crystal & space group & case & method & remark & result & measured \\
\hline
InGaAlP$_{3}$ & No. 156 & - & GW (G0W0@PBE) & - & calculated minimum direct band gap 1.810 eV & - \\
KZnAs & No. 186 & - & AM05 & - & volume 29.2 A^3/atom & KZnAs (P63/mmc): volume 26.43 Å³/atom (diffraction) \\
MgCdHf$_{2}$O$_{6}$ & No. 31 & - & PET-OMAD-S (machine-learned potential) & without LO-TO splitting & highest Γ-point phonon frequency 756 cm^-1 & - \\
NaAgTe & P4/nmm & - & PBE+SOC & - & formation enthalpy -0.54 eV/atom & - \\
LaCuTa$_{2}$O$_{7}$ & No. 119 & - & r²SCAN & - & formation enthalpy -2.88 eV/atom & - \\
RbInPdO$_{3}$ & No. 44 & at the lattice parameters of RbDyPdO$_{3}$ & PBEsol & - & average nearest-neighbor distance 2.091 Å; average nearest-neighbor distance at the 3-coordinate In site 2.236 Å & - \\
In2GaAl2P5 & Cm & - & MACE-MPA-0 (machine-learned potential) & - & volume 23.0 A^3/atom & - \\
Ga$_{6}$P$_{3}$As$_{2}$Sb & No. 8 & (010) biaxial strain, ε = +1% & PBEsol & - & lattice constant a 13.33 Å; cell parameter along the b axis 3.956 Å; lattice constant c 11.36 Å; density ρ 4.801 g/cm^3; average nearest-neighbor distance 2.407 Å; min. P–1NN distance 2.357 Å & - \\
Ba$_{2}$SrTi$_{3}$O$_{9}$ & No. 99 & (001) biaxial strain, ε = +0.8% & PBEsol & - & volume 12.5 A^3/atom & - \\
Zn4SSeTe2 & P-42m & - & PBEsol & without LO-TO splitting & highest Γ-point phonon frequency 268 cm^-1 & - \\
rutile MoO$_{2}$ & No. 136 & - & TPSS & - & total DOS at the Fermi energy 0.202 states/eV per atom; spin polarization near the Fermi level 98.55 %; maximum spin magnetic moment on a single atom 1.855 μ_B & - \\
Pb$_{2}$TiSiO$_{6}$ & No. 123 & - & vdW-DF-C09 & - & m$_{h}$* (harmonic average over directions) 0.400 m0 & - \\
TiNiCu$_{2}$Al$_{8}$ & No. 89 & (110) biaxial strain, ε = +2.4% & WC & - & calculated band-gap energy 0.00 eV & - \\
Ti6C5N & P-3m1 & - & LAK & - & near-Fermi-level density of states (DOS, window half-width ≈ 0.4 eV) 0.175 states/eV per atom & - \\
Mn2Sb & P4/nmm & no spin & PBE & - & near-Fermi-level density of states (DOS, window half-width ≈ 0.2 eV) 1.297 states/eV per atom & - \\
PbFCl-type ZrOS & - & under uniaxial strain of -3% in the [110] direction & PBEsol & without LO-TO splitting & highest Γ-point phonon frequency 615 cm^-1 & - \\